tetragonal Fe₂CoNi₂ [I4mm] | MEAM (force field) | isotropic shear modulus μ (Hill approximation) 70.34 GPa | Young's modulus (Voigt–Reuss–Hill average) 187.6 GPa | elastic tensor component C11 314.9 GPa | elastic tensor component C12 93.33 GPa | elastic tensor component C13 154.5 GPa | elastic tensor component C33 253.7 GPa
cubic LiCrRu₂ [Fm3̄m] | MACE-MPA-0 (machine-learned potential) | isotropic shear modulus μ (Hill approximation) 68.59 GPa | Young's modulus (Voigt–Reuss–Hill average) 180.2 GPa | elastic tensor component C11 244.3 GPa | elastic tensor component C12 119.5 GPa | elastic tensor component C44 73.06 GPa | Hill-averaged Poisson ratio 0.314
FeOCl-type zirconium nitride iodide | MACE-MPA-0+D3(BJ) (machine-learned potential) | isotropic shear modulus μ (Hill approximation) 31.97 GPa | Young's modulus (Voigt–Reuss–Hill average) 81.87 GPa | Hill-averaged Poisson ratio 0.280
tetragonal Mn₂Ag₃Ni₃ [P4̄m2] | MACE-MPA-0 (machine-learned potential) | isotropic shear modulus μ (Hill approximation) 43.87 GPa | Young's modulus (Voigt–Reuss–Hill average) 117.6 GPa | elastic tensor component C11 146.0 GPa | elastic tensor component C12 116.9 GPa | elastic tensor component C13 103.0 GPa | elastic tensor component C33 168.8 GPa
monoclinic NaLiAl₂O₄ [Pc] | MACE-MPA-0 (machine-learned potential) | isotropic shear modulus μ (Hill approximation) 46.85 GPa | Young's modulus (Voigt–Reuss–Hill average) 115.2 GPa | Hill-averaged Poisson ratio 0.229 | polycrystalline P-wave velocity 7.177 km/s | vt (polycrystal) 4.255 km/s | Debye temperature from elastic wave velocities 615.2 K
AlGa2PAs2 [Imm2] | PBEsol | isotropic shear modulus μ (Hill approximation) 43.82 GPa | Young's modulus (Voigt–Reuss–Hill average) 109.7 GPa | Hill-averaged Poisson ratio 0.252 | hardness (Vickers, empirical estimate) 6.617 GPa | polycrystalline P-wave velocity 5.537 km/s
tetragonal Zn₃SSe₂ [I4̄m2] | PBE | isotropic shear modulus μ (Hill approximation) 28.91 GPa | Young's modulus (Voigt–Reuss–Hill average) 74.86 GPa | elastic tensor component C11 106.7 GPa | elastic tensor component C12 27.43 GPa | elastic tensor component C13 48.73 GPa
cubic tin(IV) iodide (SnI₄) [P4̄3m] | LDA | isotropic shear modulus μ (Hill approximation) 5.57 GPa | Young's modulus (Voigt–Reuss–Hill average) 14.19 GPa | elastic tensor component C11 15.65 GPa | elastic tensor component C12 7.88 GPa | elastic tensor component C44 7.09 GPa | Hill-averaged Poisson ratio 0.274
orthorhombic Mg₂Cd₂S₃Se [Cmmm] | PBE (remark: doubtful) | isotropic shear modulus μ (Hill approximation) 38.53 GPa | Young's modulus (Voigt–Reuss–Hill average) 97.81 GPa | Hill-averaged Poisson ratio 0.269 | polycrystalline P-wave velocity 5.145 km/s | vt (polycrystal) 2.891 km/s | Debye temperature from elastic wave velocities 351.7 K
trigonal LaInTe₃ [P3m1] | r2SCAN+D3(BJ) | isotropic shear modulus μ (Hill approximation) 12.07 GPa | Young's modulus (Voigt–Reuss–Hill average) 31.54 GPa | elastic tensor component C11 50.75 GPa | elastic tensor component C12 21.81 GPa | elastic tensor component C13 18.21 GPa
tetragonal In₃PAs₂ [I4̄m2] | GFN1-xTB (tight binding) | isotropic shear modulus μ (Hill approximation) 16.87 GPa | Young's modulus (Voigt–Reuss–Hill average) 46.09 GPa | elastic tensor component C11 84.27 GPa | elastic tensor component C12 37.73 GPa | elastic tensor component C13 49.70 GPa | elastic tensor component C33 72.91 GPa
CsCl-type LiPd [Pm3̄m] | SevenNet-l3i5 (machine-learned potential) | isotropic shear modulus μ (Hill approximation) 19.69 GPa | Young's modulus (Voigt–Reuss–Hill average) 53.31 GPa | relative energy E_rel (reference: P6̄m2 structure) 3.00 meV/atom | Hill-averaged Poisson ratio 0.354 | polycrystalline P-wave velocity 3.539 km/s | vt (polycrystal) 1.682 km/s
In2AlAs3 [P3m1] | r²SCAN | isotropic shear modulus μ (Hill approximation) 33.21 GPa | Young's modulus (Voigt–Reuss–Hill average) 84.76 GPa | elastic tensor component C11 113.2 GPa | elastic tensor component C12 40.59 GPa | elastic tensor component C13 33.98 GPa
Ga3Al4As7 [R3m], R3m order with 29% unlike pairs | PET-OMAD-S+D3(BJ) (machine-learned potential) | isotropic shear modulus μ (Hill approximation) 36.84 GPa | Young's modulus (Voigt–Reuss–Hill average) 94.21 GPa | elastic tensor component C11 128.7 GPa | elastic tensor component C12 46.76 GPa | elastic tensor component C13 37.69 GPa | elastic tensor component C33 136.9 GPa
monoclinic Ti₄SiGe₃ [Cm] | MACE-MPA-0 (machine-learned potential) | isotropic shear modulus μ (Hill approximation) 46.51 GPa | Young's modulus (Voigt–Reuss–Hill average) 121.7 GPa
LaO [Fm-3m], on the lattice of SmO | PET-OMat-S (machine-learned potential) | isotropic shear modulus μ (Hill approximation) 45.01 GPa | Young's modulus (Voigt–Reuss–Hill average) 124.9 GPa | elastic tensor component C11 385.5 GPa | elastic tensor component C12 83.11 GPa | elastic tensor component C44 13.60 GPa
monoclinic CaCdI₄ [P2/m] | PBE+D3(BJ) | isotropic shear modulus μ (Hill approximation) 8.00 GPa | Young's modulus (Voigt–Reuss–Hill average) 20.44 GPa | Hill-averaged Poisson ratio 0.278
zinc-blende gallium nitride, at p = 4 GPa | PBE+D3(BJ) | isotropic shear modulus μ (Hill approximation) 102.4 GPa | Young's modulus (Voigt–Reuss–Hill average) 261.4 GPa | elastic tensor component C11 273.9 GPa | elastic tensor component C12 155.8 GPa | elastic tensor component C44 148.0 GPa [experimental value: GaN (F-43m): Young's modulus 293 GPa (film, Berkovich nanoindentation), C12 149 GPa (film, 515 nm, 295 K, surface Brillouin scattering), C44 157.7 GPa (film, 515 nm, 295 K, surface Brillouin scattering); GaN (F-43m) at ambient pressure: C11 285 GPa (4.7 K, picosecond acoustics); GaN (P63mc) at ambient pressure: shear modulus 123 GPa (isotropic average of measured elastic constants)]
zinc-blende SiGe [F-43m] | PET-OMAD-S (machine-learned potential) | isotropic shear modulus μ (Hill approximation) 46.44 GPa | Young's modulus (Voigt–Reuss–Hill average) 115.9 GPa | elastic tensor component C11 120.8 GPa | elastic tensor component C12 54.38 GPa | elastic tensor component C44 58.12 GPa
cubic SrSnO3 [Pm-3m] | PBEsol | isotropic shear modulus μ (Hill approximation) 93.99 GPa | Young's modulus (Voigt–Reuss–Hill average) 235.0 GPa | elastic tensor component C11 306.7 GPa | elastic tensor component C12 81.81 GPa | elastic tensor component C44 83.36 GPa
tetragonal CsKF₂ [P4/mmm] | PBE | isotropic shear modulus μ (Hill approximation) 11.94 GPa | Young's modulus (Voigt–Reuss–Hill average) 30.73 GPa | elastic tensor component C11 39.56 GPa | elastic tensor component C12 19.62 GPa | elastic tensor component C13 12.75 GPa
tetragonal CsNaNb₂O₆ [P4/mmm] | PBEsol | isotropic shear modulus μ (Hill approximation) 108.5 GPa | Young's modulus (Voigt–Reuss–Hill average) 272.3 GPa | elastic tensor component C11 335.6 GPa | elastic tensor component C12 139.9 GPa | elastic tensor component C13 83.38 GPa
cubic titanium dibromide (TiBr₂) [Fm3̄m] | r²SCAN | isotropic shear modulus μ (Hill approximation) 18.18 GPa | Young's modulus (Voigt–Reuss–Hill average) 48.38 GPa | largest single-site spin moment (m_max) 1.484 μB | Hill-averaged Poisson ratio 0.331 | polycrystalline P-wave velocity 3.947 km/s | vt (polycrystal) 1.985 km/s
rhombohedral BiPCr₂O₆ [R3] | PET-OMat-S (machine-learned potential) (remark: not the ground state) | isotropic shear modulus μ (Hill approximation) 31.42 GPa | Young's modulus (Voigt–Reuss–Hill average) 85.00 GPa | elastic tensor component C11 195.5 GPa | elastic tensor component C12 88.47 GPa | elastic tensor component C13 42.29 GPa | elastic tensor component C33 148.5 GPa